With PET-OMAD-S (machine-learned potential), we obtain for tetragonal B3As2Sb [No. 119] (+1% biaxial strain in the (001) plane) a cell volume per atom of 15.2 Å³ per atom.

With DFT-PBEsol, we obtain for cubic HfNbCr4 [No. 216] (+1.5% biaxial strain in the (110) plane) a cell volume per atom of 14.1 Å³ per atom.

With DFT-PBEsol, we obtain for tetragonal Zr2Sn [No. 139] a cell volume per atom of 21.8 Å³ per atom.

Calculations on rhombohedral SrVF6 [No. 166] with DFT-HSE06 yield a cell volume per atom of 13.0 Å³ per atom.

With N12, we obtain for rhombohedral Cd2Zn3S2Te3 [No. 160] (+0.8% biaxial strain in the (0001) plane) a cell volume per atom of 27.1 Å³ per atom.

Calculations on orthorhombic Au2SnTe3 [No. 36] with r²SCAN+D3(BJ) (remark: doubtful: the cells may differ in a second way, such as a distortion that only some of them made, so their differences needn't come from the stated change) yield a cell volume per atom of 32.0 Å³ per atom.

With vdW-DF-cx, we obtain for rhombohedral BaPdZn2 [No. 166] a cell volume per atom of 23.1 Å³ per atom.

With PET-MAD-S 1.6 (machine-learned potential), we obtain for orthorhombic ordered Mg0.5Zn0.5O [No. 65] (at 4.5 GPa) a cell volume per atom of 11.9 Å³ per atom.

With DFT-HSE06, we obtain for Mg3Cu2In [P4/mmm] a cell volume per atom of 18.1 Å³ per atom.

As measured, CuBr (F-43m) at ambient pressure has a volume of 23.03 Å³/atom (diffraction). Calculations on γ-CuBr (at 2 GPa) with AM05 yield a cell volume per atom of 21.2 Å³ per atom.

Calculations on tetragonal Ti3BC3 [No. 123] with DFT-PBEsol yield a cell volume per atom of 9.7 Å³ per atom.

With Stillinger-Weber (force field), we obtain for monoclinic Cd3Hg3Se2S4 [No. 8] a cell volume per atom of 25.9 Å³ per atom.

Calculations on In4PAsSb2 [Pmm2] (at 1.5 GPa) with PET-OMat-S (machine-learned potential) yield a cell volume per atom of 31.1 Å³ per atom.

Calculations on monoclinic TiNbC [No. 8] with BLYP yield a cell volume per atom of 14.2 Å³ per atom.

With rVV10, we obtain for rhombohedral Na2Ga2SSe3 [No. 160] a cell volume per atom of 26.7 Å³ per atom.

With DFT-HSE06, we obtain for cubic MgCd2Nd [No. 225] a cell volume per atom of 25.9 Å³ per atom.